Relaxed structures from a DFT study of interstitial Cr in InSe (R3m)

They can include metastable forms and reference structures, such as a clean host or a free molecule. Learned potentials proposed many of the starting structures, and made any amorphous part.

A periodic cell (CrIn24Se24, charge +4, atomic moments summing to 2 μB), relaxed in r2SCAN+rVV10:
49
Lattice="-8.0384 2.3205 -8.4174 -2.0096 -8.1217 -8.4174 -10.048 1.1602 8.4174" pbc="T T T"
In -10.011 -5.791 -14.078
Se -10.04 -3.468 -12.835
Se -6.052 -5.863 -9.796
Se -10.062 -5.801 -9.778
Se -8.077 -2.333 -9.791
Se -12.204 -2.218 -9.635
In -16.039 -4.684 -8.484
In -12.095 -4.691 -8.489
In -8.036 -4.658 -8.541
In -9.99 -1.137 -8.464
In -14.079 -1.113 -8.039
In -8.053 -4.676 -5.754
In -3.971 -4.685 -5.775
In -6.022 -1.1 -5.791
In -16.06 -4.624 -5.667
In -12.066 -4.617 -5.67
In -10.11 -1.134 -5.606
In -12.064 2.222 -5.62
In -14.066 -1.138 -5.273
Se -14.062 -5.795 -4.38
Se -10.04 -5.788 -4.44
Se -7.9 -2.387 -4.382
Se -4.152 -2.405 -4.384
Se -6.001 1.14 -4.415
Se -6.004 -5.677 -4.336
Se -16.144 -2.364 -4.299
Se -11.984 -2.372 -4.263
Se -10.009 1.18 -4.347
Se -14.082 1.27 -4.244
Cr -6.005 -3.479 -2.847
Se -12.01 -4.666 -1.355
Se -14.091 -1.196 -1.361
Se -16.061 2.365 -1.359
Se -7.86 -4.544 -1.253
Se -6.038 -1.302 -1.285
Se -1.978 -1.159 -1.297
Se -10.102 -1.138 -1.331
Se -12.059 2.261 -1.33
In -14.072 -3.536 -0.151
In -16.099 0.011 -0.165
In -10.063 -3.436 -0.075
In -8.115 0.009 -0.075
In -3.969 -0.001 -0.054
In -12.015 -6.948 -0.038
In -12.139 -0.05 -0.034
In -10.023 -3.489 2.74
In -12.001 0.025 2.796
In -8.029 -0.001 2.751
Se -10.027 -1.178 4.03

A periodic cell (CrIn24Se24, charge +4, atomic moments summing to 3.4 μB), relaxed in r2SCAN+rVV10 with forces of up to 0.10 eV/Å left:
49
Lattice="-8.0384 2.3205 -8.4174 -2.0096 -8.1217 -8.4174 -10.048 1.1602 8.4174" pbc="T T T"
In -10.013 -5.796 -14.077
Se -10.043 -3.47 -12.843
Se -6.053 -5.856 -9.79
Se -10.065 -5.803 -9.772
Se -8.078 -2.328 -9.78
Se -12.189 -2.232 -9.62
In -16.045 -4.678 -8.474
In -12.092 -4.693 -8.482
In -8.04 -4.656 -8.538
In -9.999 -1.14 -8.46
In -14.088 -1.128 -8.059
In -3.97 -4.672 -5.775
In -6.012 -1.105 -5.787
In -8.054 -4.667 -5.748
In -16.058 -4.631 -5.659
In -12.059 -4.632 -5.663
In -10.098 -1.14 -5.605
In -12.067 2.237 -5.623
In -14.071 -1.14 -5.294
Se -14.057 -5.797 -4.378
Se -10.032 -5.792 -4.431
Se -6.002 -5.677 -4.353
Se -7.915 -2.371 -4.402
Se -4.108 -2.381 -4.415
Se -6.005 1.138 -4.416
Se -10.016 1.178 -4.357
Se -16.142 -2.365 -4.301
Se -11.99 -2.374 -4.282
Se -14.08 1.265 -4.256
Cr -6.007 -3.49 -2.844
Se -14.083 -1.186 -1.358
Se -12.017 -4.663 -1.342
Se -6.035 -1.293 -1.279
Se -1.985 -1.161 -1.292
Se -10.095 -1.142 -1.323
Se -12.06 2.271 -1.325
Se -16.06 2.364 -1.35
Se -7.895 -4.561 -1.235
In -16.094 0.009 -0.158
In -14.078 -3.523 -0.149
In -10.064 -3.445 -0.071
In -8.104 0.004 -0.073
In -3.979 0.002 -0.056
In -12.019 -6.952 -0.041
In -12.127 -0.039 -0.034
In -10.022 -3.489 2.746
In -8.026 0.002 2.749
In -12.018 0.022 2.792
Se -10.03 -1.174 4.013

A periodic cell (CrIn24Se24, charge +2, atomic moments summing to 3.4 μB), relaxed in r2SCAN+rVV10:
49
Lattice="-8.0384 2.3205 -8.4174 -2.0096 -8.1217 -8.4174 -10.048 1.1602 8.4174" pbc="T T T"
In -10.012 -5.811 -14.073
Se -10.055 -3.48 -12.823
Se -6.039 -5.855 -9.793
Se -10.086 -5.791 -9.771
Se -8.082 -2.322 -9.785
Se -12.201 -2.215 -9.632
In -8.04 -4.66 -8.553
In -16.061 -4.67 -8.464
In -12.101 -4.668 -8.472
In -10.01 -1.134 -8.46
In -14.097 -1.104 -8.072
In -8.032 -4.713 -5.78
In -3.972 -4.699 -5.793
In -5.996 -1.113 -5.801
In -16.064 -4.629 -5.662
In -12.051 -4.623 -5.67
In -10.092 -1.156 -5.624
In -12.044 2.258 -5.627
In -14.066 -1.145 -5.319
Se -14.052 -5.799 -4.39
Se -10.022 -5.774 -4.422
Se -5.99 -5.764 -4.423
Se -7.899 -2.402 -4.436
Se -4.098 -2.399 -4.436
Se -10.001 1.14 -4.358
Se -5.994 1.119 -4.404
Se -16.136 -2.364 -4.294
Se -11.983 -2.37 -4.277
Se -14.072 1.25 -4.272
Cr -6.044 -3.457 -2.849
Se -14.078 -1.177 -1.375
Se -16.071 2.369 -1.355
Se -12.008 -4.666 -1.344
Se -1.995 -1.151 -1.287
Se -10.073 -1.143 -1.306
Se -12.068 2.285 -1.321
Se -7.913 -4.558 -1.228
Se -6.043 -1.234 -1.203
In -14.068 -3.517 -0.152
In -16.091 0.014 -0.16
In -12.027 -6.952 -0.021
In -10.072 -3.444 -0.037
In -12.118 -0.036 -0.035
In -8.097 0.033 -0.029
In -3.988 0.014 -0.012
In -10.036 -3.492 2.76
In -12.022 0.016 2.772
In -8.034 0.007 2.765
Se -10.043 -1.17 4.032

A periodic cell (CrIn24Se24, atomic moments summing to 3.5 μB), relaxed in r2SCAN+rVV10:
49
Lattice="-8.0384 2.3205 -8.4174 -2.0096 -8.1217 -8.4174 -10.048 1.1602 8.4174" pbc="T T T"
In -10.073 -5.822 -14.075
Se -10.059 -3.474 -12.838
Se -6.081 -5.778 -9.776
Se -12.155 -2.41 -9.825
Se -10.055 -5.833 -9.749
Se -8.208 -2.236 -9.712
In -12.078 -4.707 -8.461
In -8.085 -4.572 -8.519
In -6.133 -1.151 -8.518
In -10.287 -0.963 -8.451
In -16.078 -4.677 -8.421
In -13.889 -1.196 -8.144
In -4.008 -4.674 -5.761
In -8.043 -4.658 -5.745
In -12.032 -4.623 -5.664
In -6.099 -1.16 -5.737
In -9.905 -1.137 -5.659
In -16.092 -4.658 -5.635
In -13.996 -1.207 -5.394
Se -14.045 -5.785 -4.389
Se -10.019 -5.82 -4.424
Se -6.017 -5.744 -4.409
Se -4.071 -2.356 -4.445
Se -6.05 1.12 -4.391
Se -14.032 1.203 -4.365
Se -7.849 -2.485 -4.253
Se -16.126 -2.353 -4.328
Se -11.915 -2.36 -4.321
Se -10.05 1.186 -4.341
Cr -5.99 -3.503 -2.785
Se -1.969 -1.031 -1.457
Se -12.023 -4.623 -1.315
Se -10.059 -1.161 -1.317
Se -14.112 -1.141 -1.324
Se -12.09 2.287 -1.306
Se -16.082 2.354 -1.315
Se -7.916 -4.599 -1.165
Se -5.997 -1.283 -1.234
In -14.093 -3.489 -0.122
In -3.96 0.014 -0.077
In -12.07 -6.945 -0.035
In -10.039 -3.457 -0.022
In -12.09 -0.026 -0.028
In -8.044 -0.026 -0.047
In -8.021 -0.025 2.742
In -3.969 -0.024 2.719
In -10.042 -3.479 2.761
In -12.028 0.013 2.771
Se -10.026 -1.162 4.036

A periodic cell (CrIn24Se24, charge -2, atomic moments summing to 3.3 μB), relaxed in r2SCAN+rVV10 with forces of up to 0.19 eV/Å left:
49
Lattice="-8.0384 2.3205 -8.4174 -2.0096 -8.1217 -8.4174 -10.048 1.1602 8.4174" pbc="T T T"
In -10.097 -5.853 -14.163
Se -10.037 -3.525 -12.91
Se -12.008 -2.636 -10.319
Se -10.083 -5.792 -9.672
Se -6.04 -5.714 -9.705
Se -8.162 -2.253 -9.714
In -10.477 -1.116 -8.594
In -12.133 -4.54 -8.54
In -8.088 -4.546 -8.46
In -16.079 -4.644 -8.395
In -6.148 -1.175 -8.447
In -13.41 -0.881 -8.101
In -9.822 -1.336 -5.762
In -4.038 -4.684 -5.683
In -8.034 -4.627 -5.676
In -12.089 -4.51 -5.724
In -6.141 -1.213 -5.657
In -12.068 2.188 -5.75
In -16.131 -4.653 -5.61
In -14.204 -1.224 -5.455
Se -6.034 -5.904 -4.475
Se -10.099 -5.769 -4.466
Se -10.057 1.094 -4.479
Se -14.04 -5.767 -4.416
Se -4.049 -2.354 -4.389
Se -6.105 1.122 -4.408
Se -11.999 -2.302 -4.345
Se -14.067 1.223 -4.313
Se -16.254 -2.417 -4.207
Se -7.7 -2.588 -4.047
Cr -5.888 -3.334 -2.337
Se -2.019 -1.062 -1.471
Se -6.081 -0.91 -1.45
Se -12.026 -4.606 -1.299
Se -10.051 -1.169 -1.312
Se -14.099 -1.135 -1.259
Se -16.069 2.313 -1.291
Se -12.115 2.254 -1.264
Se -7.829 -4.613 -1.121
In -9.939 -3.499 -0.056
In -4.004 0.025 -0.121
In -14.049 -3.466 -0.039
In -12.053 -0.041 0.014
In -8.071 0.003 -0.014
In -10.018 -3.509 2.722
In -12.041 -0.003 2.799
In -8.021 -0.01 2.769
Se -10.026 -1.187 4.031
In -10.085 1.149 8.311

A periodic cell (CrIn24Se24, charge -1, atomic moments summing to 4 μB), relaxed in r2SCAN+rVV10 with forces of up to 0.12 eV/Å left:
49
Lattice="-8.0384 2.3205 -8.4174 -2.0096 -8.1217 -8.4174 -10.048 1.1602 8.4174" pbc="T T T"
In -10.099 -5.806 -14.037
Se -10.04 -3.444 -12.822
Se -12.118 -2.546 -9.992
Se -6.103 -5.702 -9.757
Se -10.041 -5.86 -9.743
Se -8.306 -2.171 -9.649
In -12.104 -4.738 -8.511
In -8.131 -4.514 -8.504
In -6.192 -1.167 -8.468
In -2.063 -8.108 -8.426
In -16.097 -4.685 -8.376
In -10.51 -0.86 -8.421
In -13.669 -1.185 -8.19
In -4 -4.665 -5.746
In -12.014 -4.593 -5.712
In -8.06 -4.623 -5.731
In -6.195 -1.175 -5.684
In -9.687 -1.021 -5.703
In -16.104 -4.665 -5.597
In -13.959 -1.265 -5.45
Se -10.032 -5.84 -4.453
Se -6.036 -5.803 -4.49
Se -14.012 -5.75 -4.391
Se -4.084 -2.353 -4.435
Se -11.802 -2.321 -4.413
Se -6.073 1.121 -4.357
Se -14.024 1.16 -4.421
Se -16.116 -2.338 -4.326
Se -10.081 1.265 -4.268
Se -7.829 -2.551 -4.116
Cr -5.972 -3.659 -2.794
Se -1.979 -0.966 -1.498
Se -12.016 -4.62 -1.301
Se -5.984 -1.29 -1.289
Se -10.071 -1.175 -1.319
Se -14.137 -1.129 -1.283
Se -16.109 2.343 -1.261
Se -12.145 2.252 -1.296
Se -7.865 -4.624 -1.106
In -14.079 -3.48 -0.106
In -8.024 -0.066 -0.072
In -3.991 0.05 -0.13
In -10.004 -3.479 -0.023
In -12.086 -0.043 0.003
In -3.958 -0.086 2.659
In -8.016 -0.042 2.713
In -10.029 -3.458 2.76
In -12.042 0.021 2.8
Se -10.012 -1.145 4.044

A periodic cell (CrIn24Se24, charge +1, atomic moments summing to 4 μB), relaxed in r2SCAN+rVV10:
49
Lattice="-8.0384 2.3205 -8.4174 -2.0096 -8.1217 -8.4174 -10.048 1.1602 8.4174" pbc="T T T"
In -10.035 -5.809 -14.07
Se -10.069 -3.475 -12.817
Se -10.072 -5.826 -9.766
Se -6.035 -5.843 -9.786
Se -8.076 -2.319 -9.773
Se -12.144 -2.286 -9.646
In -8.043 -4.661 -8.549
In -10.039 -1.142 -8.459
In -16.069 -4.676 -8.443
In -12.063 -4.681 -8.446
In -14.058 -1.166 -8.134
In -8.051 -4.67 -5.776
In -3.988 -4.662 -5.77
In -6.016 -1.111 -5.796
In -12.045 -4.649 -5.652
In -10.089 -1.136 -5.656
In -16.069 -4.644 -5.646
In -12.035 2.319 -5.624
In -14.054 -1.16 -5.378
Se -7.97 -2.349 -4.475
Se -14.054 -5.801 -4.373
Se -10.007 -5.786 -4.405
Se -6.012 -5.704 -4.402
Se -4.088 -2.353 -4.441
Se -6.016 1.125 -4.396
Se -10.019 1.151 -4.354
Se -16.128 -2.356 -4.31
Se -11.985 -2.367 -4.3
Se -14.058 1.229 -4.304
Cr -6.082 -3.437 -2.849
Se -14.052 -1.166 -1.36
Se -12.018 -4.663 -1.328
Se -10.053 -1.169 -1.317
Se -2.001 -1.154 -1.309
Se -12.059 2.309 -1.309
Se -16.073 2.362 -1.348
Se -7.947 -4.594 -1.216
Se -6.025 -1.265 -1.222
In -16.081 0.01 -0.153
In -14.068 -3.506 -0.131
In -10.062 -3.463 -0.02
In -12.069 -0.017 -0.037
In -8.069 -0.006 -0.032
In -3.994 0.005 -0.015
In -10.048 -3.481 2.772
In -12.029 0.014 2.765
In -8.032 0 2.765
Se -10.039 -1.161 4.045
In -10.036 1.157 8.392

A periodic cell (CrIn24Se24, charge +3, atomic moments summing to 2.7 μB), relaxed in r2SCAN+rVV10 with forces of up to 0.13 eV/Å left:
49
Lattice="-8.0384 2.3205 -8.4174 -2.0096 -8.1217 -8.4174 -10.048 1.1602 8.4174" pbc="T T T"
In -10.007 -5.791 -14.074
Se -10.045 -3.46 -12.834
Se -6.052 -5.858 -9.791
Se -10.068 -5.805 -9.776
Se -8.082 -2.328 -9.783
Se -12.193 -2.229 -9.616
In -16.054 -4.683 -8.47
In -12.095 -4.697 -8.479
In -8.041 -4.656 -8.538
In -9.996 -1.141 -8.455
In -14.098 -1.136 -8.054
In -8.049 -4.665 -5.757
In -3.966 -4.667 -5.782
In -6.011 -1.099 -5.793
In -16.06 -4.63 -5.663
In -12.053 -4.631 -5.672
In -10.096 -1.14 -5.61
In -12.064 2.234 -5.627
In -14.074 -1.143 -5.295
Se -14.051 -5.796 -4.384
Se -10.024 -5.79 -4.433
Se -5.995 -5.673 -4.358
Se -7.91 -2.369 -4.402
Se -4.107 -2.378 -4.417
Se -5.999 1.135 -4.404
Se -10.013 1.179 -4.356
Se -16.141 -2.366 -4.292
Se -11.986 -2.373 -4.286
Se -14.076 1.266 -4.257
Cr -6.007 -3.491 -2.844
Se -14.09 -1.187 -1.367
Se -16.067 2.365 -1.356
Se -12.019 -4.667 -1.346
Se -6.036 -1.301 -1.269
Se -1.984 -1.16 -1.286
Se -10.098 -1.148 -1.321
Se -12.066 2.269 -1.326
Se -7.897 -4.562 -1.24
In -16.098 0.012 -0.155
In -14.075 -3.522 -0.146
In -10.07 -3.452 -0.063
In -8.108 0.003 -0.068
In -3.978 0.004 -0.051
In -12.013 -6.949 -0.024
In -12.135 -0.045 -0.033
In -10.019 -3.491 2.744
In -8.022 0.002 2.743
In -12.017 0.023 2.782
Se -10.029 -1.17 4.01

A periodic cell (CrIn24Se24, atomic moments summing to 3.4 μB), relaxed in r2SCAN+rVV10 with forces of up to 0.19 eV/Å left:
49
Lattice="-8.0384 2.3205 -8.4174 -2.0096 -8.1217 -8.4174 -10.048 1.1602 8.4174" pbc="T T T"
In -10.003 -5.739 -16.55
In -10.004 -5.779 -13.793
Se -9.937 -3.402 -12.742
Se -10.027 -5.884 -9.727
Se -6.052 -5.853 -9.695
Se -8.016 -2.371 -9.694
Se -12.002 -2.323 -9.73
In -12.047 -4.679 -8.541
In -16.037 -4.625 -8.506
In -8.057 -4.7 -8.414
In -4.068 -4.676 -8.427
In -14.035 -1.224 -8.426
In -10.007 -1.211 -8.416
In -12.026 -4.638 -5.77
In -16.13 -4.591 -5.713
In -5.99 -1.181 -5.661
In -7.978 -4.666 -5.616
In -3.945 -4.698 -5.631
In -14.054 -1.231 -5.63
In -10.008 -1.19 -5.626
In -12.035 2.264 -5.591
Se -14.017 -5.868 -4.514
Se -10.081 -5.847 -4.426
Se -5.972 -5.843 -4.356
Se -12.009 -2.391 -4.389
Se -7.982 -2.342 -4.367
Se -3.978 -2.348 -4.407
Se -14.082 1.107 -4.377
Se -15.983 -2.418 -4.298
Se -10.05 1.087 -4.282
Se -5.93 1.102 -4.324
Se -7.872 -4.704 -1.449
Se -12.143 -4.748 -1.32
Se -10.018 -1.384 -1.298
Se -14.069 -1.204 -1.308
Se -5.987 -1.213 -1.261
Se -12.048 2.211 -1.309
Se -16.166 2.38 -1.253
Se -1.929 -1.123 -1.167
In -11.981 -0.143 -0.083
In -8.08 -0.122 -0.059
In -9.95 -3.805 0.029
In -16.064 -0.017 -0.033
In -4.03 -0.016 0.043
In -11.999 -0.116 2.695
In -8.077 -0.124 2.728
In -9.855 -3.305 2.821
Se -10.05 -0.888 4.312
Cr -10.19 1.32 5.609

A periodic cell (CrIn64Se64, charge +2, atomic moments summing to 3.4 μB), relaxed in r2SCAN+rVV10:
129
Lattice="-16.0767 0 0 -8.0384 -13.9229 0 -8.0384 -4.641 16.8348" pbc="T T T"
In -6.022 -3.414 0.334
In -24.115 -13.918 2.75
In -20.105 -13.918 2.748
In -22.111 -10.443 2.746
In -18.097 -10.435 2.737
In -10.04 -10.433 2.733
In -16.081 -6.957 2.744
In -12.062 -6.955 2.741
In -8.03 -6.94 2.745
In -14.068 -3.468 2.726
In -10.036 -3.473 2.749
In -16.091 -13.906 2.787
In -12.05 -13.899 2.786
In -14.072 -10.433 2.756
In -20.107 -6.943 2.755
In -18.094 -3.474 2.76
In -6.03 -3.459 3.087
Se -20.101 -11.598 4.013
Se -16.091 -11.579 4.027
Se -12.048 -11.572 4.025
Se -8.042 -11.598 4.014
Se -18.101 -8.113 4.004
Se -14.07 -8.108 4.018
Se -10.038 -8.109 3.994
Se -6.034 -8.114 4.013
Se -16.074 -4.63 4.001
Se -12.057 -4.627 3.993
Se -14.072 -1.16 4.014
Se -10.061 -1.164 4.027
Se -2.007 -1.161 4.029
Se -14.069 -14.984 4.121
Se -20.032 -4.671 4.112
Se -8.107 -4.672 4.108
Se -16.088 -13.961 7.134
Se -12.039 -13.958 7.131
Se -24.106 -13.945 7.125
Se -20.095 -13.948 7.124
Se -22.103 -10.459 7.123
Se -18.118 -10.485 7.084
Se -14.062 -10.503 7.062
Se -10.01 -10.481 7.086
Se -16.087 -6.981 7.069
Se -12.045 -6.983 7.07
Se -14.062 -3.47 7.091
Se -20.09 -6.981 7.169
Se -8.046 -6.978 7.179
Se -18.075 -3.513 7.165
Se -10.053 -3.518 7.176
Se -6.025 -3.506 7.156
In -16.082 -9.326 8.274
In -12.044 -9.326 8.28
In -14.066 -5.808 8.285
In -26.111 -12.784 8.394
In -22.099 -12.779 8.395
In -18.092 -12.786 8.395
In -14.062 -12.803 8.37
In -24.108 -9.32 8.407
In -20.094 -9.32 8.403
In -22.102 -5.821 8.433
In -18.055 -5.841 8.402
In -10.084 -5.846 8.414
In -20.088 -2.343 8.419
In -16.059 -2.331 8.403
In -12.067 -2.33 8.409
In -8.037 -2.346 8.423
In -16.112 -9.371 11.046
In -12.023 -9.377 11.053
In -14.073 -5.767 11.061
In -28.132 -16.276 11.206
In -24.099 -16.255 11.19
In -20.108 -16.257 11.196
In -16.071 -16.28 11.208
In -14.063 -12.873 11.162
In -26.111 -12.788 11.181
In -22.101 -12.78 11.183
In -18.09 -12.789 11.182
In -24.112 -9.319 11.193
In -20.092 -9.318 11.19
In -22.103 -5.814 11.219
In -18.132 -5.799 11.21
In -10.004 -5.803 11.225
Se -18.056 -10.459 12.449
Se -14.07 -10.453 12.367
Se -15.976 -7.071 12.403
Se -12.182 -7.081 12.419
Se -16.083 -13.952 12.464
Se -24.108 -13.941 12.464
Se -20.095 -13.941 12.466
Se -12.043 -13.949 12.464
Se -22.101 -10.464 12.469
Se -10.073 -10.459 12.451
Se -20.09 -7 12.483
Se -8.042 -7.001 12.487
Se -18.063 -3.504 12.479
Se -14.068 -3.538 12.461
Se -10.067 -3.505 12.485
Se -6.024 -3.502 12.491
Cr -14.071 -8.129 13.984
Se -28.137 -16.238 15.515
Se -24.113 -16.229 15.527
Se -20.107 -16.229 15.526
Se -16.083 -16.238 15.515
Se -14.067 -12.78 15.487
Se -26.141 -12.733 15.516
Se -22.109 -12.749 15.522
Se -18.075 -12.727 15.512
Se -24.141 -9.274 15.518
Se -20.073 -9.273 15.513
Se -22.112 -5.793 15.512
Se -18.089 -5.766 15.507
Se -10.057 -5.773 15.512
Se -15.932 -9.183 15.595
Se -12.19 -9.197 15.609
Se -14.073 -5.847 15.657
In -28.156 -18.548 16.795
In -24.168 -18.516 16.832
In -20.054 -18.518 16.831
In -16.069 -18.548 16.796
In -26.136 -15.066 16.786
In -22.11 -15.06 16.807
In -18.085 -15.062 16.782
In -14.072 -15.101 16.793
In -24.12 -11.594 16.797
In -20.098 -11.592 16.794
In -16.041 -11.629 16.778
In -12.092 -11.635 16.79
In -22.107 -8.113 16.774
In -18.108 -8.056 16.781
In -10.028 -8.063 16.794

A periodic cell (CrIn64Se64, charge +1, atomic moments summing to 4 μB), relaxed in r2SCAN+rVV10:
129
Lattice="-16.0767 0 0 -8.0384 -13.9229 0 -8.0384 -4.641 16.8348" pbc="T T T"
In -6.031 -3.491 0.283
In -24.116 -13.919 2.765
In -20.096 -13.919 2.765
In -16.09 -13.915 2.787
In -12.045 -13.915 2.786
In -22.105 -10.44 2.763
In -18.088 -10.44 2.756
In -14.066 -10.441 2.766
In -10.044 -10.44 2.753
In -20.097 -6.97 2.786
In -16.077 -6.957 2.766
In -12.054 -6.957 2.768
In -8.035 -6.971 2.786
In -18.076 -3.47 2.786
In -14.066 -3.474 2.755
In -10.056 -3.467 2.789
In -6.027 -3.48 3.036
Se -20.097 -11.6 4.031
Se -16.081 -11.591 4.04
Se -12.052 -11.592 4.038
Se -8.039 -11.6 4.031
Se -18.081 -8.129 4.039
Se -14.067 -8.12 4.034
Se -10.052 -8.129 4.039
Se -16.066 -4.639 4.039
Se -12.068 -4.638 4.039
Se -14.068 -1.157 4.031
Se -14.068 -15.012 4.107
Se -6.028 -8.129 4.057
Se -20.035 -4.675 4.113
Se -8.098 -4.674 4.111
Se -10.056 -1.153 4.061
Se -2.004 -1.155 4.059
Se -24.117 -13.918 7.13
Se -20.1 -13.918 7.131
Se -16.085 -13.919 7.136
Se -12.055 -13.92 7.138
Se -18.12 -10.456 7.089
Se -14.069 -10.462 7.082
Se -10.021 -10.456 7.092
Se -22.109 -10.439 7.13
Se -20.105 -6.962 7.134
Se -8.035 -6.963 7.134
Se -16.1 -6.943 7.075
Se -12.039 -6.945 7.078
Se -18.091 -3.468 7.134
Se -10.052 -3.467 7.132
Se -6.033 -3.476 7.146
Se -14.07 -3.442 7.089
In -16.094 -9.283 8.294
In -12.045 -9.283 8.3
In -14.069 -5.78 8.297
In -24.113 -16.234 8.399
In -20.103 -16.235 8.401
In -16.083 -16.235 8.412
In -12.058 -16.235 8.414
In -22.108 -12.756 8.4
In -18.094 -12.755 8.401
In -14.07 -12.76 8.396
In -10.044 -12.755 8.402
In -20.099 -9.283 8.4
In -8.04 -9.283 8.402
In -18.091 -5.793 8.388
In -10.045 -5.792 8.388
In -6.031 -5.8 8.412
In -16.12 -9.296 11.068
In -12.014 -9.293 11.074
In -14.065 -5.743 11.072
In -28.135 -16.232 11.203
In -24.113 -16.231 11.189
In -20.098 -16.23 11.191
In -16.078 -16.23 11.202
In -26.12 -12.754 11.192
In -22.106 -12.753 11.188
In -18.09 -12.753 11.191
In -14.066 -12.786 11.191
In -24.111 -9.276 11.192
In -20.099 -9.276 11.19
In -22.104 -5.794 11.202
In -18.122 -5.77 11.184
In -10.011 -5.769 11.182
Se -14.069 -10.355 12.394
Se -16.016 -6.989 12.389
Se -12.112 -6.984 12.389
Se -24.115 -13.916 12.467
Se -20.098 -13.914 12.467
Se -16.079 -13.905 12.475
Se -12.057 -13.907 12.475
Se -22.105 -10.437 12.468
Se -18.067 -10.421 12.451
Se -10.069 -10.422 12.452
Se -20.091 -6.959 12.473
Se -8.042 -6.958 12.473
Se -18.081 -3.474 12.472
Se -14.068 -3.496 12.453
Se -10.055 -3.473 12.473
Se -6.031 -3.473 12.47
Cr -14.082 -8.1 13.998
Se -24.113 -16.259 15.538
Se -20.106 -16.259 15.536
Se -28.139 -16.246 15.533
Se -16.08 -16.246 15.532
Se -26.134 -12.754 15.537
Se -22.108 -12.766 15.543
Se -18.084 -12.754 15.536
Se -14.07 -12.765 15.528
Se -24.131 -9.284 15.537
Se -20.086 -9.284 15.538
Se -22.11 -5.803 15.533
Se -18.093 -5.803 15.529
Se -10.048 -5.803 15.527
Se -16.012 -9.244 15.639
Se -12.133 -9.242 15.634
Se -14.072 -5.89 15.644
In -24.158 -18.558 16.831
In -20.059 -18.559 16.829
In -26.127 -15.084 16.801
In -22.108 -15.087 16.814
In -18.091 -15.084 16.798
In -14.07 -15.091 16.806
In -28.146 -11.637 16.829
In -24.118 -11.603 16.815
In -20.097 -11.603 16.816
In -16.069 -11.641 16.83
In -26.104 -8.097 16.829
In -22.108 -8.124 16.8
In -18.115 -8.095 16.832
In -20.107 -4.638 16.809
In -8.035 -4.638 16.808

A periodic cell (CrIn24Se24, charge +2, atomic moments summing to 3.4 μB), relaxed in r2SCAN+rVV10 with forces of up to 0.15 eV/Å left:
49
Lattice="-8.0384 2.3205 -8.4174 -2.0096 -8.1217 -8.4174 -10.048 1.1602 8.4174" pbc="T T T"
In -10.077 -5.784 -14.036
Se -10.093 -3.457 -12.794
Se -6.098 -5.808 -9.762
Se -8.115 -2.31 -9.762
Se -10.09 -5.783 -9.723
Se -12.087 -2.275 -9.621
In -16.124 -4.641 -8.463
In -8.074 -4.616 -8.455
In -12.114 -4.726 -8.403
In -14.194 -1.192 -8.328
In -9.999 -1.202 -8.303
In -4.063 -4.799 -5.765
In -6.219 -1.063 -5.763
In -16.121 -4.64 -5.668
In -8.058 -4.614 -5.661
In -12.099 -4.608 -5.606
In -14.131 -1.16 -5.55
In -10.079 -1.157 -5.524
In -12.11 2.34 -5.536
Se -4.052 -2.306 -4.772
Se -14.109 -5.805 -4.381
Se -10.068 -5.778 -4.395
Se -16.161 -2.335 -4.367
Se -6.06 1.159 -4.37
Se -6.055 -5.755 -4.343
Se -12.105 -2.315 -4.319
Se -8.034 -2.318 -4.333
Se -14.119 1.166 -4.318
Se -10.066 1.19 -4.339
Cr -4.053 -2.305 -2.319
Se -12.084 -4.635 -1.357
Se -10.067 -1.156 -1.363
Se -16.12 2.355 -1.365
Se -8.078 -4.628 -1.303
Se -14.122 -1.151 -1.329
Se -12.098 2.359 -1.346
Se -6.043 -1.154 -1.209
Se -2.075 -1.154 -1.169
In -14.112 -3.493 -0.122
In -16.146 0.032 -0.121
In -12.09 0.014 -0.134
In -11.986 -6.883 0.001
In -10.101 -3.457 -0.049
In -8.178 0.054 0.004
In -4.074 0.124 0.105
In -11.944 0.097 2.64
In -10.099 -3.465 2.744
In -8.06 0.005 2.802
Se -10.092 -1.146 4.033

A periodic cell (CrIn24Se24, charge +2, net moment 4 μB), relaxed in HSE06:
49
Lattice="-8.0384 2.3205 -8.4174 -2.0096 -8.1217 -8.4174 -10.048 1.1602 8.4174" pbc="T T T"
In -10.018 -5.811 -14.077
Se -10.046 -3.48 -12.84
Se -6.039 -5.851 -9.777
Se -10.092 -5.792 -9.753
Se -8.081 -2.32 -9.775
Se -12.204 -2.212 -9.612
In -8.043 -4.657 -8.555
In -16.058 -4.674 -8.461
In -12.107 -4.668 -8.47
In -10.008 -1.132 -8.457
In -14.096 -1.104 -8.063
In -8.044 -4.717 -5.787
In -3.965 -4.705 -5.798
In -5.993 -1.107 -5.804
In -16.064 -4.631 -5.663
In -12.044 -4.624 -5.671
In -10.094 -1.158 -5.626
In -12.048 2.243 -5.63
In -14.075 -1.147 -5.315
Se -5.995 -5.775 -4.465
Se -7.891 -2.408 -4.461
Se -4.093 -2.402 -4.466
Se -14.048 -5.796 -4.407
Se -10.022 -5.781 -4.429
Se -10.006 1.138 -4.37
Se -5.999 1.126 -4.42
Se -16.141 -2.369 -4.303
Se -11.989 -2.369 -4.29
Se -14.071 1.248 -4.279
Cr -6.036 -3.458 -2.851
Se -14.077 -1.175 -1.363
Se -12.012 -4.662 -1.336
Se -1.991 -1.151 -1.274
Se -10.08 -1.143 -1.292
Se -12.071 2.284 -1.313
Se -16.066 2.365 -1.343
Se -7.912 -4.557 -1.202
Se -6.041 -1.223 -1.162
In -14.066 -3.513 -0.151
In -16.092 0.013 -0.159
In -12.023 -6.949 -0.024
In -10.076 -3.442 -0.035
In -12.12 -0.032 -0.034
In -8.108 0.035 -0.021
In -3.977 0.019 -0.01
In -10.031 -3.486 2.759
In -12.011 0.018 2.769
In -8.033 0.005 2.77
Se -10.039 -1.168 4.026
